First-principles data

- Al4Ag5Zn3 in Cm, no. 8: r²SCAN bulk modulus B 102 GPa
- HgTl2SiSe4 in I-42m, no. 121, under an applied pressure of 1 GPa: r²SCAN calculated VBM–CBM gap 1.1 eV
- HgCu2GeS2Se2 in C2, no. 5: TASK electron effective mass 0.09 m_e
- PbSe2 in Pa-3, no. 205, ε_biax = +2.4% in the (111) plane: GGA-PBEsol calculated VBM–CBM gap 0.2 eV
- ThMgN2 in Pmmn, no. 59: GGA-PBEsol (remark: doubtful) average electronic part of the relative permittivity 7.625, zero-frequency electronic refractive index (directional average) 2.761
- NiPtCo2Mo2 in P4/mmm, no. 123: DFT-LDA D(E) averaged from about 0.2 eV below to about 0.2 eV above EF 0.948 states/eV per atom
- Zn2PdLa in R3m, no. 160: AM05 D(E) averaged from about 0.2 eV below to about 0.2 eV above EF 0.646 states/eV per atom, mean carrier speed at the Fermi energy 4.620 10⁵ m/s
- Al2Pd4TiHf in P-6m2, no. 187: r2SCAN+SOC calculated VBM–CBM gap 0.0 eV
- MoN in P63/mmc, no. 194, uniaxial strain ∥ [0001]: +1.5%, transverse dimensions constant: PET-MAD-S 1.6 (machine-learned potential) strain energy Es 3.632 meV/atom, σ (uniaxial, tension positive) 7.850 GPa
- Bi6Ca4O13 in Amm2, no. 38, under an applied pressure of 10 GPa: r²SCAN calculated min. direct gap 2.156 eV; vs observed: Bi6Ca4O13 (Amm2) at ambient pressure: band gap = 2.82 eV (powder, diffuse reflectance)
- SnGeSi in P3m1: DFT-LDA D(E) averaged from about 0.2 eV below to about 0.2 eV above EF 0.044 states/eV per atom
- PbK2Se2O8 in R-3m, no. 166: rVV10 calculated min. direct gap 3.975 eV